First-principles data

Task: estimate the HSEsol result for zinc-blende Si0.5Ge0.5.
Answer: calculated band-gap energy 1.07 eV
In experiments on Si0.5Ge0.5 (alloy, amorphous), the optical gap is 1.45 eV (film, hydrogenated a-Si,Ge:H, about 50 at.% Ge, glow discharge, Tauc plot).

Task: estimate the SevenNet-l3i5 (machine-learned potential) result for TaNb5As2P4 in Imm2 (remark: without LO-TO splitting).
Answer: ω_max(Γ) 344 cm^-1

Q: What does r2SCAN give for YbMn2Sb2 in P-3m1 (remark: 4f moments left out)?
A: The maximum site-projected spin moment is 4.065 μB.
As measured, it has an ordered moment of 3.6 μB (trigonal CaAl2Si2-type, for Mn, neutron diffraction).

Task: estimate the PBE result for Al2CuCo in #123.
Answer: volume per atom 12.5 Å3/atom

Q: What does PBEsol give for a two-dimensional structure of W3MoS2Se6 (-1% biaxial strain in its plane)?
A: The electron band mass is 1.18 m₀.

Q: What does r2SCAN give for MgSc2Ga2 in P4/mbm?
A: The electronic DOS in a window of about ±0.2 eV centered on the Fermi energy is 0.627 states/eV per atom.

Task: estimate the PBEsol result for Ba2ZrTiO6 in Pmm2 (-0.75% uniaxial strain along [001]).
Answer: calculated band-gap energy 2.35 eV
In the lab, unstrained Ba2ZrTiO6 (alloy, Pm-3m) shows a band gap of 3.3 eV (diffuse reflectance).

Q: What does PBE give for Ru2P (diruthenium phosphide) in #225?
A: The calculated density is 9.060 g/cm^3, the average distance from each atom to its closest neighbor is 2.403 Å, the a-axis lattice constant is 5.550 Å and the ⟨d_NN⟩ (Ru site, 4-fold coordination) is 2.403 Å.
Experimentally, Ru2P (Pnma) has a density of 9.855 g/cm³ (x-ray).

Q: What does GW (G₀W₀@PBE) give for AlInPSb in #25 (+2.4% uniaxial strain along [001], other dimensions held)?
A: The calculated band-gap energy is 0.54 eV.

Task: estimate the PBEsol result for alpha-germanium telluride in #160 (-1% biaxial strain in the (11-20) plane).
Answer: minimum optical phonon frequency ω_min at the Γ point (imaginary modes negative) 68.77 cm^-1

Task: estimate the LDA result for CdHgSe2 in P-4m2 (-3% biaxial strain in the (001) plane).
Answer: energy difference ΔE with respect to the unstrained lattice 6.359 meV per atom and mean biaxial stress (tension positive) -1.246 GPa

Q: What does rigid-ion Morse (force field) give for Zr2SrBaO6 in #123 (-0.8% biaxial strain in the (110) plane)?
A: The volume per atom is 14.4 Å3/atom.

Q: What does PBEsol give for ordered Ga0.5Al0.5N in #156 (+2% biaxial strain in the (11-20) plane)?
A: The ε_⊥ (normal to the (11-20) plane) is -1.132 %.

Task: estimate the LDA result for Cs2HgBr4 (cesium tetrabromomercurate) in #4.
Answer: reciprocal of the direction-averaged inverse hole effective mass 0.684 m₀

Q: What does HSE06 give for HgCdSSe in #156 (-1.6% uniaxial strain along [0001])?
A: The calculated direct band gap is 0.517 eV.

Task: estimate the GW (G₀W₀@PBE) result for antifluorite lithium telluride in #225.
Answer: calculated direct band gap 4.699 eV